Simulation summary

a learned potential, on a structure that the potential relaxed and DFT didn't run on monoclinic Na3LuH2Si2O8 (space group C2/c) finished: V_MLIP (MLIP-relaxed geometry, not DFT-relaxed) = 11.52 Å^3/atom, E_f (MLIP energy and geometry, not DFT-relaxed) = -2.654 eV atom⁻¹, ΔE_MLIP vs. competing phases (MLIP-relaxed, not DFT-relaxed) = 26 meV atom⁻¹
a learned potential, on a structure that the potential relaxed and DFT didn't run on orthorhombic PdBe4Zn (space group Pmma) finished: V_MLIP (MLIP-relaxed geometry, not DFT-relaxed) = 9.77 Å^3/atom, E_f (MLIP energy and geometry, not DFT-relaxed) = -0.279 eV atom⁻¹, ΔE_MLIP vs. competing phases (MLIP-relaxed, not DFT-relaxed) = 43 meV atom⁻¹
a learned potential, on a structure that the potential relaxed and DFT didn't run on orthorhombic MoBeGe (space group Cmcm) finished: V_MLIP (MLIP-relaxed geometry, not DFT-relaxed) = 13.27 Å^3/atom, E_f (MLIP energy and geometry, not DFT-relaxed) = 0.109 eV atom⁻¹, ΔE_MLIP vs. competing phases (MLIP-relaxed, not DFT-relaxed) = 351 meV atom⁻¹
a learned potential, on a structure that the potential relaxed and DFT didn't run on trigonal Ti2CSb2 (space group P-3m1) finished: V_MLIP (MLIP-relaxed geometry, not DFT-relaxed) = 18.11 Å^3/atom, E_f (MLIP energy and geometry, not DFT-relaxed) = -0.589 eV atom⁻¹, ΔE_MLIP vs. competing phases (MLIP-relaxed, not DFT-relaxed) = 56 meV atom⁻¹
a learned potential, on a structure that the potential relaxed and DFT didn't run on hexagonal LiMoN2 (space group P63/mmc) finished: V_MLIP (MLIP-relaxed geometry, not DFT-relaxed) = 9.37 Å^3/atom, E_f (MLIP energy and geometry, not DFT-relaxed) = -0.507 eV atom⁻¹, ΔE_MLIP vs. competing phases (MLIP-relaxed, not DFT-relaxed) = 56 meV atom⁻¹; vs observed: LiMoN2 (R3): formation enthalpy = -390 kJ/mol (high-temperature calorimetry)
a learned potential, on a structure that the potential relaxed and DFT didn't run on orthorhombic Ba3Ge (space group Pnma) finished: V_MLIP (MLIP-relaxed geometry, not DFT-relaxed) = 45.13 Å^3/atom, E_f (MLIP energy and geometry, not DFT-relaxed) = -0.370 eV atom⁻¹, ΔE_MLIP vs. competing phases (MLIP-relaxed, not DFT-relaxed) = 69 meV atom⁻¹
a learned potential, on a structure that the potential relaxed and DFT didn't run on Lu7Y2Pd4Zn2 (space group I4/mmm) finished: V_MLIP (MLIP-relaxed geometry, not DFT-relaxed) = 22.30 Å^3/atom, E_f (MLIP energy and geometry, not DFT-relaxed) = -0.606 eV atom⁻¹, ΔE_MLIP vs. competing phases (MLIP-relaxed, not DFT-relaxed) = 24 meV atom⁻¹
a learned potential, on a structure that the potential relaxed and DFT didn't run on trigonal Li5TlB4 (space group P-3m1) finished: V_MLIP (MLIP-relaxed geometry, not DFT-relaxed) = 13.18 Å^3/atom, E_f (MLIP energy and geometry, not DFT-relaxed) = -0.050 eV atom⁻¹, ΔE_MLIP vs. competing phases (MLIP-relaxed, not DFT-relaxed) = 203 meV atom⁻¹